Computed values

As measured, unstrained GeSe (Pnma) has a band gap of 1.2 eV (optical). orthorhombic GeSe (ε = +1% along [010], all other strain components zero) was studied in TM, where its computed band gap equals 1.0 eV.
Experiment gives unstrained SiC (6H, P63mc) a band gap of 3.0 eV (300 K). Within DD-RSH-CAM, moissanite-6H (SiC) (+2% (112̄0) biaxial strain) is found to have a computed band gap of 3.0 eV.
Ba4Au2CuAgAs4 (Imm2) was studied in HSE06 hybrid DFT, where its formation energy equals -1.0 eV per atom.
Within LAK, Sr₈IrRu₃ (#221) (remark: doubtful: it includes the strain energy of another functional's geometry) is found to have a formation energy of 0.4 eV per atom.
Within r2SCAN meta-GGA, Be8Se7O (P3m1) is found to have a hole mass (harmonic mean over directions) of 0.475 m_e, a highest zone-centre vibration of the computed cell of 605.7 cm⁻¹ and an energy of mixing from BeO and BeSe in the P63mc structure of 143.2 meV/atom.
CdInGaSe₂Te₂ (#5) (at 2 gigapascals) was studied in r2SCAN meta-GGA, where its longest distance from In to its first shell of neighbours equals 2.770 Å and its change in volume equals -5.531 %.
MgP₃ (#166) (lattice fixed to that of AlP₃) was studied in r2SCAN meta-GGA, where its mean distance to the nearest neighbour equals 2.255 Å and its mean distance from the Mg site to its 6 nearest neighbours equals 2.583 Å.
Within DFT (PBEsol), Ga3Al4P7 (I-4m2) (remark: without LO-TO splitting) is found to have a highest zone-center phonon of 479 cm⁻¹.
Within r²SCAN+D3(BJ), Sr3Cu2AgAs3 (R32) is found to have a density of states within about 0.4 eV of the Fermi level of 0.179 states/eV per atom and an energy of mixing from SrCuAs and SrAgAs in the P-6m2 structure of 0.495 meV/atom.
Measurements on unstrained Cs2NaFeCl6 (Fm-3m) find an ordered moment of 3.4 μB (for Fe, 1.5 K, neutron powder diffraction). Cs2NaFeCl6 double perovskite (Fm-3m) (+0.75% shear strain between [001] and [110]) was studied in HSE06 hybrid DFT, where its largest spin moment on one atom equals 4.197 μB, its energy relative to the unstrained cell equals 0.059 meV/atom and its shear stress equals 0.089 GPa.
La2Ni3Ge (P-6m2) (+1% biaxial strain in the (0001) plane) was studied in DFT (PBEsol), where its lowest optical phonon at the zone centre (negative if imaginary) equals 76.83 cm⁻¹.
Within rVV10, Ge₃Sb₂SeTe₅ (#160) is found to have a formation energy of -0.1 eV per atom.